At the HSE06 level, MgZnO2 (P-6m2) (+2.4% uniaxial strain along [1-100]) shows a computed VBM–CBM gap of 2.90 eV. When MgZnO2 (alloy, P63mc) is measured, the band gap is 4.5 eV (film). According to optB88-vdW, disilicon dinitride oxide (Si2N2O) (Cmc21, #36) (-4.5% biaxial strain in the (010) plane) has a computed VBM–CBM gap of 5.73 eV. At the HISS level, CaCd2Zn2Te5 (Imm2, #44) shows a computed VBM–CBM gap of 2.22 eV. At the r2SCAN level, IrPtGe (P-62m) shows a computed VBM–CBM gap of 0.00 eV. At the HSE06 level, NaScSe2 (P-3m1, #164) shows a computed VBM–CBM gap of 2.23 eV. According to HSE06, B8 baria has a computed VBM–CBM gap of 3.83 eV. As measured, BaO (cubic, Fm-3m) has a band gap of 3.8 eV (300 K). According to r²SCAN+D4, akimotoite (magnesium metasilicate) (+1.5% uniaxial strain along [0001]) has a computed VBM–CBM gap of 7.00 eV. Experimentally, unstrained MgSiO3 (enstatite, Pbca) has a band gap of 8.8 eV (300 K, normal-incidence specular reflectance). According to HSE06, Ni3Sn (P63/mmc) (+0.8% biaxial strain in the (0001) plane) has a computed VBM–CBM gap of 0.00 eV. In experiments on unstrained Ni3Sn (P63/mmc), the band gap is 0 eV (a metal, no gap).